barium fluoride (BaF2) [Fm-3m], on the lattice of SrF2 by GW (G0W0@PBE) → calculated bandgap 10.28 eV; vs observed: unstrained BaF2 (fluorite, Fm-3m): band gap 10.59 eV (low temperature)
cubic RbPbI3, on the lattice of CsPbI3 by MS2 → electron effective mass 0.16 m_e
CuPt-ordered In0.5Ga0.5Sb [R3m] by PBE → volume per atom 33.3 Å³ per atom
ordered CuS0.5Se0.5 [R3m] by PBE → lowest zone-center optical phonon frequency (negative if imaginary) 58.68 cm-1
NbMo3S4Se4 [P3m1] by PBE → density of electronic states g(E) within roughly 0.4 eV on either side of the Fermi level 0.208 states/eV per atom
body-centered tetragonal Sn [I4/mmm] by rVV10 → volume per atom 29.0 Å³ per atom; vs observed: volume 29.51 Å³/atom (diffraction)
Nb3Mo3Al2 [Pmm2], +0.8% uniaxial strain along [100] by r2SCAN → volume per atom 16.3 Å³ per atom
CrAlO2Cl2 [Pmm2] by rev-vdW-DF2 → largest single-site spin moment (m_max) 2.808 Bohr magnetons
barium strontium zirconium oxide (BaSrZr2O6) [Amm2], +4.5% biaxial strain in the (001) plane by SevenNet-l3i5 (machine-learned potential) → ΔE vs. the undeformed cell 48.73 meV/atom, average in-plane stress (tensile positive) 10.81 GPa
Li2Sb2O3Te3 [R3] by PBEsol → density of electronic states g(E) within roughly 0.2 eV on either side of the Fermi level 0.100 states/eV per atom
cesium sodium iodide (Cs2NaI3) [P-3m1] by LAK → formation energy from the elements -1.76 eV/atom
erbium iron carbide (ErFe3C3) [P63/mmc] by PBE → length of lattice vector a 3.261 Å, cell length c 16.25 Å
GeSi3C3Sn [C2], +4.5% biaxial strain in the (001) plane by SCAN → ΔE vs. the undeformed cell 49.37 meV/atom, average in-plane stress (tensile positive) 11.99 GPa
indium gallium aluminum phosphide (InGa3Al2P6) [Pm] by WC → harmonic mean of the directional hole effective masses 0.392 m_e
Ca2Fe2OS2F2 [I4/mmm] by PW91 → magnetic moment per atom 0.68 Bohr magnetons per atom
Al2Se2Te [R-3m] by PBE+D3(BJ) → density of electronic states g(E) within roughly 0.2 eV on either side of the Fermi level 0.175 states/eV per atom